DFT results

| Crystal | Space group | System | Method | V/N [Å³ per atom] | measured |
|---|---|---|---|---|---|
| Ge2N2O | Cmc21 | uniaxially strained by +1% along [010] | DFT (PBEsol) | 13.9 | unstrained Ge2N2O (Cmc21): volume = 13.68 Å³/atom (diffraction) |